Q: What does HSE06@PBE give for the calcium cadmium phosphide CaCd2P2 [P-3m1, #164] (biaxially strained by -2% in the (0001) plane)?
A: The theoretical min. direct gap is 1.693 eV.
In experiments on unstrained CaCd2P2 (P-3m1), the band gap is 1.58 eV (powder, photoluminescence).

Task: estimate the HSE06@PBE result for the indium gallium yttrium nitride In2GaYN4 [Pm, #6] (under uniaxial strain of -2% in the [001] direction).
Answer: theoretical min. direct gap 1.714 eV

Q: What does HSE06@PBE give for CSiO4 [R-3m]?
A: The theoretical min. direct gap is 7.436 eV.

Task: estimate the LDA result for BN (boron nitride) [P63/mmc, #194] (starting from the NiAs-type structure).
Answer: theoretical min. direct gap 5.188 eV
In the lab, BN (hexagonal layered, P63/mmc) shows a smallest direct gap of 6.36 eV (film, 300 K, photocurrent excitation spectroscopy).